{"compound": "MgCdZnO₃", "space_group": "#36", "method": "SevenNet-l3i5 (machine-learned potential)", "incompressibility [GPa]": 107}
{"compound": "NiPS₃", "space_group": "#12", "method": "MACE-MPA-0 (machine-learned potential)", "remark": "not the ground state; doubtful: it includes the strain energy of another functional's geometry", "ΔH_f [eV/atom]": -0.2}
{"compound": "InAlN₂", "space_group": "#122", "system": "(110)-oriented surface, d_slab = 4.9 Å", "method": "BLYP", "remark": "doubtful: it includes the strain energy of another functional's geometry", "specific surface energy [J/m²]": 1.6}
{"compound": "Sr2Pb2Bi2AsCl3", "space_group": "Cm", "method": "PET-MAD-S 1.6 (machine-learned potential)", "incompressibility [GPa]": 29}
{"compound": "GaInAsSb", "space_group": "#156", "system": "(112̄0)-oriented surface, d_slab = 4.3 Å", "method": "GGA-PBE", "VBM depth below vacuum [eV]": 5.1}
{"compound": "GeSe₂", "space_group": "#164", "system": "two-dimensional structure, 2L", "method": "rev-vdW-DF2", "electron work function [eV]": 5.8}
{"compound": "cubic AlP", "system": "(110)-oriented surface, d_slab = 9.7 Å", "measured": "bulk AlP (zincblende, F-43m): band gap 2.43 eV (300 K, indirect)", "method": "r²SCAN", "calculated band-gap energy [eV]": 1.4}
{"compound": "TiNb₂Mo₂N₅", "space_group": "#156", "method": "r²SCAN", "DOS within ~0.4 eV of E_F [states/eV per atom]": 0.359}
{"compound": "HfZrCO", "space_group": "R3m", "system": "(11-20) surface, 4.9 Å film", "method": "r²SCAN", "electron work function [eV]": 3.4}
{"compound": "α-NaFeO2-type KBiS₂", "system": "(112̄0)-oriented surface, d_slab = 12.3 Å", "measured": "bulk KBiS2 (alloy, Fm-3m): band gap 1.23 eV (diffuse reflectance)", "method": "r2SCAN+rVV10", "calculated lowest direct band-gap energy E_dir [eV]": 2.140}
{"compound": "PdNiGe2", "space_group": "Pmn21", "system": "(100) surface, 3.5 Å film", "method": "GGA-PBEsol", "DOS within ~0.2 eV of E_F [states/eV per atom]": 0.587}
{"compound": "CdTe", "system": "antimony-for-tellurium substitution, 1 out of 16", "measured": "undoped CdTe (sphalerite, F-43m): band gap 1.5 eV (at Γ)", "method": "HSE06+D3(BJ)", "calculated max. energy gap near E_F [eV]": 0.946, "calculated highest occupied to lowest unoccupied eigenvalue gap [eV]": 0.000, "net magnetic moment of the simulation cell (spin only) [Bohr magnetons]": 1, "largest atomic spin magnetic moment [Bohr magnetons]": 0.160}